Computed values

| Formula | Symmetry | System | Theory | Remark | Result | observed |
|---|---|---|---|---|---|---|
| baddeleyite-type HfO2 | - | - | r²SCANh | - | computed smallest direct gap 5.488 eV | smallest direct gap 5.61 eV (monoclinic, powder, 300 K, diffuse reflectance) |
| La4Ti3O12 | R-3 | +2.25% biaxial strain in the (0001) plane | HSE06 | - | computed smallest direct gap 4.353 eV | unstrained La4Ti3O12 (R-3): band gap 3.95 eV (powder, diffuse reflectance onset) |
| Ba4SiGeO8 | Pmn21 | - | PBE0-1/3 | - | computed smallest direct gap 7.684 eV | - |
| β-TeO3 | - | +2.4% equibiaxial strain in (0001), other strain components zero | MN12-SX | - | computed smallest direct gap 2.904 eV | - |
| NaScPb2O6 | R3 | -0.5% biaxial strain in the (10-10) plane | HSE12s | - | computed smallest direct gap 2.145 eV | - |
| WRuO4 | I4_1md | - | HSE12s | - | computed smallest direct gap 1.639 eV | - |
| GaInLu2N4 | Amm2 | - | r2SCAN | - | computed smallest direct gap 1.746 eV | - |
| ordered Rb0.75K0.25I | Cmmm | biaxial ε_∥ = -1%, (001) plane | r2SCAN | - | computed smallest direct gap 4.474 eV | - |
| Al2SiSe | I-42d | at the lattice parameters of Al2SiTe | HSE06 | - | computed smallest direct gap 1.986 eV | - |
| Au3VSe4 | P-43m | - | DD-r²SCANH | - | computed smallest direct gap 1.549 eV | - |
| Ga2Cu2Se3S | C2 | at 3 GPa | evGW0@r²SCAN | - | computed smallest direct gap 1.338 eV | CuGaS0.5Se1.5 (alloy, I-42d) at ambient pressure: band gap 1.87 eV (experimental value quoted from Samanta) |
| GaCdSbS | R3m | biaxial ε_∥ = -1.6%, (11-20) plane | PBEsol | doubtful: the gap is so narrow that the bands may be crossed or inverted | computed smallest direct gap 0.055 eV | - |
| ordered Hf0.5Zr0.5O2 | Pmn2_1 | uniaxially strained by +1.5% along [100] | HSE06 | - | computed smallest direct gap 4.845 eV | - |
| Be2Hg2STe3 | Pmm2 | -1% biaxial strain in the (001) plane | GW (G0W0 from PBE) | - | computed smallest direct gap 0.611 eV | - |
| Ga2MgTe4 | P-42m | - | HSE06 | - | computed smallest direct gap 1.448 eV | - |
| ordered MgS0.2Se0.8 | I4/mmm | biaxial ε_∥ = +1.5%, (001) plane | mBJ | - | computed smallest direct gap 2.957 eV | - |
| Sr6ZrO8 | Fm-3m | - | DD-RSH-CAM | - | computed smallest direct gap 6.731 eV | - |
| Sb2Se2Te | R3m | uniaxially strained by -2.4% along [1-100] | HSE06+D3(BJ) | - | computed smallest direct gap 0.492 eV; energy relative to the unstrained cell 3.616 meV/atom; uniaxial stress, positive in tension -1.816 GPa | - |
| Mg4As2O | I4/mmm | - | r²SCANh | - | computed smallest direct gap 2.574 eV | - |
| Ga2CuLiSe2S2 | C2 | - | r2SCAN | - | computed smallest direct gap 1.720 eV | - |
| ZnBaO2 | R-3m | at 1 GPa | r2SCAN | - | computed smallest direct gap 3.523 eV | - |
| GaNaCs2Br6 | Fm-3m | at the lattice parameters of Cs2NaInBr6 | HSE06 | - | computed smallest direct gap 2.695 eV | - |
| GaAsSiTe | P3m1 | at the lattice parameters of GaAsSiSe | HLE16 | - | computed smallest direct gap 1.212 eV | - |
| ordered In0.875Al0.125Sb | F-43m | - | r2SCAN | - | computed smallest direct gap 0.254 eV | - |
| Sr2OIBr | Ima2 | biaxial ε_∥ = +0.75%, (100) plane | r2SCAN | - | computed smallest direct gap 4.025 eV | - |
| Cd2BaCs2O4 | C2/m | - | PBEsol | - | computed smallest direct gap 1.632 eV | - |
| AuBiF4 | I41/amd | - | vdW-DF | - | computed smallest direct gap 1.914 eV | - |
| In2MgGeO6 | R-3 | at the lattice parameters of MgLa2GeO6 | HSE06 | - | computed smallest direct gap 3.282 eV | - |
| Mg2BaS3 | P-3m1 | - | HSE06 | - | computed smallest direct gap 3.069 eV | - |
| ordered AlP0.5As0.5 | P3m1 | - | r²SCANh | - | computed smallest direct gap 2.987 eV | - |
| Zn2MgSSe2 | Immm | - | mTASK | - | computed smallest direct gap 1.463 eV | - |
| PbZrCaO5 | P-1 | uniaxially strained by +1.2% along [100] | DD-RSH-CAM+SOC | - | computed smallest direct gap 4.212 eV | - |